crystal, space group, functional, V/N [Å3/atom], observed
thallous iodide, Fm-3m, DFT-r2SCAN, 43.9, TlI (Pm-3m): volume 36.99 Å³/atom (diffraction)